Calculated properties

According to PBE, MgHgZn2Te4 (space group P-4m2) has a computed minimum direct band gap of 0.653 eV. At the LDA level, MnFe2Pt (space group Pmm2) (+3% uniaxial strain along [010]) shows a net magnetization of 2.29 μ_B/atom. At the PBE level, Pb4Al2TaNbO12 (space group I4/mmm) (remark: doubtful) shows a lattice parameter c of 15.80 Å. According to PBEsol, ScInN2 (space group R-3m) (+1.6% biaxial strain in the (0001) plane, other dimensions held) has an E_strain of 9.082 meV per atom and a mean in-plane normal stress in the tension-positive convention of 7.405 GPa. At the PBE level, TiCrP (space group P-62m) shows a V/N of 12.8 Å3/atom. Experimentally, it has a volume of 12.96 Å³/atom (diffraction). According to LDA, Sc4GaN5 (space group C2/m) (remark: doubtful: the gap is so narrow that the bands may be inverted) has a CBM effective mass of 0.27 m0. At the PBEsol level, Sn2GeSiO8 (space group Cmmm) (-1% uniaxial strain along [010]) shows a hole eff. mass (directional harmonic avg.) of 1.340 m0, an E_strain of 1.607 meV per atom and a longitudinal stress in uniaxial tension (+) or compression (−) of -4.568 GPa. According to LDA, V3B4 (space group Immm) (+2% biaxial strain in the (010) plane, other dimensions held) has an average DOS within approximately ±0.2 eV of the Fermi level of 0.431 states/eV per atom. According to PET-OMAD-S (machine-learned potential), Pt2Sb3 (space group P63/mmc) (remark: without LO-TO splitting) has a highest optical phonon frequency at Γ of 158 1/cm. According to CHGNet 0.3.0 (machine-learned potential), half-Heusler TaFeSb (-3% uniaxial strain along [110]) has a V/N of 17.9 Å3/atom. According to PBE, BaSrMn2O6 (space group P-6m2) (spins ferromagnetic) has a V/N of 13.5 Å3/atom. According to GFN1-xTB (tight binding), Ge7C (space group P3m1) has an average DOS within approximately ±0.2 eV of the Fermi level of 0.132 states/eV per atom, a stiffness matrix element C11 of 85.79 GPa, a stiffness matrix element C12 of 119.2 GPa, a stiffness matrix element C13 of 56.47 GPa, a stiffness matrix element C33 of 157.9 GPa and a stiffness matrix element C44 of 22.85 GPa. According to PBEsol, AlGaNAs (space group Cm) has an E_form of -0.32 eV per atom. According to PBE+D3(BJ), Cu2AsF (space group P-4m2) (remark: doubtful: it relaxed to a cell whose proportions differ from the given one's by over 8%) has an average DOS within approximately ±0.2 eV of the Fermi level of 0.241 states/eV per atom and a mean Fermi velocity ⟨v_F⟩ of 6.723 10⁵ m/s. According to PBEsol, a two-dimensional (2D) nanosheet of CoBrCl (+0.5% biaxial strain in its plane) (remark: without LO-TO splitting) has a highest optical phonon frequency at Γ of 246 1/cm. At the MACE-MPA-0 (machine-learned potential) level, HfZrN2O (space group Cm) (+4.5% biaxial strain in the (010) plane) shows a V/N of 13.0 Å3/atom.